First-principles data

At the DFT-r2SCAN level, defect chalcopyrite ZnIn₂Se₄ shows an a of 5.748 Å, a cell length c of 11.64 Å, a density ρ of 5.277 g/cm3, an average distance from each atom to its closest neighbor of 2.511 Å, a shortest bond length from Zn to its first coordination sphere of 2.473 Å and a longest Zn bond length in the first coordination shell of 2.473 Å. Experiment gives it a = 5.711, c = 11.42 Å (defect chalcopyrite, 298 K) and a density of 5.44 g/cm³ (defect chalcopyrite).
At the DFT-r2SCAN level, a sheet of SnZrS2Se2 (on the lattice of SnPtS2Se2) (remark: doubtful) shows a WF of 6.10 eV.
At the PET-MAD-S 1.6 (machine-learned potential) level, hexagonal close-packed La (+2.4% uniaxial strain along [11-20]) (remark: doubtful: it relaxed to a cell whose proportions differ from the given one's by over 8%) shows a strain energy Es of 2.562 meV per atom and an applied uniaxial stress (σ > 0 for tension) of 0.901 GPa.
At the PET-OMAD-S (machine-learned potential) level, B1 ZrN (+3% biaxial strain in the (001) plane, other dimensions held) shows a lowest Γ-point phonon frequency excluding acoustic modes (imaginary reported as negative) of 425.2 cm⁻¹.
According to AM05, GeTiCSn [P3m1] has an electronic density of states near the Fermi level (within about 0.2 eV) of 0.688 states/eV per atom and a Fermi-surface average of vF of 2.750 10⁵ m/s.
According to GW (G₀W₀@PBE), 2H epsilon-GaSe has a calculated energy gap of 1.66 eV. In the lab, it shows a band gap of 2.1 eV (layered bulk, photoluminescence).
According to HSE06@PBE, SnGe₅Se₂Te₄ [Cm] (+2% uniaxial strain along [001], other dimensions held) has a calculated Eg (direct) of 0.925 eV.
According to DFT-PBE, wurtzite AlSb (-2.4% biaxial strain in the (0001) plane) (remark: doubtful) has an average ε∞ of 11.57 and a mean long-wavelength refractive index of 3.402. In the lab, unstrained AlSb (F-43m) shows a refractive index of 3.4 (approximate). In the lab, unstrained AlSb (cubic, F-43m) shows an electronic permittivity of 10.2.